Computed values

formula & space group & theory & result & experiment \\
\hline
Ag3Br8Np & R-3m & r²SCAN+rVV10 & site-resolved magnetic moment (Ag) -0.12 μ_B; site-resolved magnetic moment (Np) 2.97 μ_B & - \\
BiO6VZn2 & P-1 & GW (G₀W₀@r²SCAN) & computed minimum direct band gap 4.69 eV; QP weight at the VBM 0.76; spectral weight of the quasiparticle peak at the CBM 0.73; computed band gap with SOC 4.63 eV; computed lowest direct energy gap with spin–orbit effects 4.66 eV & band gap = 2.4 eV (powder, diffuse reflectance) \\
Cs2PbPuSe4 & P2/m & HSE06 & computed electronic band gap 0.77 eV & - \\
Mn3RhSc2 & P63/mmc & r²SCAN & saturation magnetisation μ_0M_s 0.29 T; spin polarization ratio at the Fermi level -20 % & - \\
BaGe3Pd5 & Cmcm & r²SCAN & EFG tensor eigenvalue Vzz for Ba 5.59 ×10²¹ V/m²; (Vxx − Vyy)/Vzz at the Ba site 0.39; absolute value of the nuclear quadrupole coupling constant of barium 31.9 MHz; highest-frequency Ba NQR line 16.4 MHz & - \\
FePt & I41/amd & r²SCAN & magnetization M 1.80 Bohr magnetons per atom & FePt (P4/mmm): saturation moment per atom = 1.7 μB (magnetization) \\
TlHgMnCl5 & C2/c & r²SCAN+U+rVV10 & minimum manganese–chlorine bond distance d_min 2.36 Å; minimum mercury–chlorine bond distance d_min 2.50 Å; minimum thallium–chlorine bond distance d_min 3.14 Å & - \\
Ga2STe2 & Imm2 & r²SCAN with spin–orbit coupling & spin-orbit splitting energy Δ0 of the valence band 0.56 eV; valence-band spin splitting 7 meV; valence-band spin-splitting constant 0.35 eV Å; magnitude of the conduction-band spin splitting 18 meV & - \\